DFT results

Q: What does DFT-r2SCAN give for the potassium sodium chloride KNa3Cl4 in Pm-3m (remark: without LO-TO splitting)?
A: The highest optical phonon frequency at Γ is 245 cm-1.

Task: estimate the DFT-r2SCAN result for the terbium bismuth niobium oxide TbBiNb2O8 in C2 (remark: without LO-TO splitting).
Answer: highest optical phonon frequency at Γ 792 cm-1

Q: What does DFT-r2SCAN give for pyrochlore Sm2Zr2O7 (remark: without LO-TO splitting)?
A: The highest optical phonon frequency at Γ is 763 cm-1.

Task: estimate the r²SCAN+rVV10 result for the gallium sulfide Ga2S3 in Cmc21 (remark: without LO-TO splitting).
Answer: highest optical phonon frequency at Γ 419 cm-1
As measured, Ga2S3 (Cc) has a highest zone-centre phonon of 411 cm⁻¹ (powder, infrared spectroscopy).

Task: estimate the DFT-HSE06 result for the cesium lithium antimonide CsLi2Sb in Fm-3m (remark: without LO-TO splitting).
Answer: highest optical phonon frequency at Γ 188 cm-1

Q: What does r²SCAN+rVV10 give for Hg(SCN)Cl in Pnma (remark: without LO-TO splitting)?
A: The highest optical phonon frequency at Γ is 2145 cm-1.

Q: What does r²SCAN+rVV10 give for Al2 O8 P1 Ta1 in P2221 (remark: without LO-TO splitting)?
A: The highest optical phonon frequency at Γ is 1149 cm-1.

Task: estimate the DFT-HSE06 result for ThTi2O6 in P-31m (remark: without LO-TO splitting).
Answer: highest optical phonon frequency at Γ 741 cm-1
Experimentally, ThTi2O6 (brannerite (monoclinic), C2/m) has a highest zone-centre phonon of 765 cm⁻¹ (ceramic, Raman spectroscopy).

Task: estimate the DFT-r2SCAN result for the magnesium scandium oxide MgSc2O4 in Fd-3m (remark: without LO-TO splitting).
Answer: highest optical phonon frequency at Γ 628 cm-1

Task: estimate the DFT-HSE06 result for CsClF2 in Pnma (remark: without LO-TO splitting).
Answer: highest optical phonon frequency at Γ 537 cm-1

Task: estimate the DFT-r2SCAN result for B1 N2 Na1 Rb2 in I4/mmm (remark: without LO-TO splitting).
Answer: highest optical phonon frequency at Γ 1625 cm-1

Task: estimate the r²SCAN+D4 result for B1 P1 S4 in I222 (remark: without LO-TO splitting).
Answer: highest optical phonon frequency at Γ 735 cm-1

Q: What does DFT-r2SCAN give for the barium gold oxide BaAu2O4 in I41/a (remark: without LO-TO splitting)?
A: The highest optical phonon frequency at Γ is 625 cm-1.

Task: estimate the DFT-r2SCAN result for the samarium indium oxide SmInO3 in P63cm (remark: without LO-TO splitting).
Answer: highest optical phonon frequency at Γ 639 cm-1

Task: estimate the DFT-r2SCAN result for the rubidium lithium gallium oxide Rb2Li3GaO4 in Ibam (remark: without LO-TO splitting).
Answer: highest optical phonon frequency at Γ 662 cm-1

Task: estimate the DFT-r2SCAN result for rhombohedral CuScO2 (remark: without LO-TO splitting).
Answer: highest optical phonon frequency at Γ 692 cm-1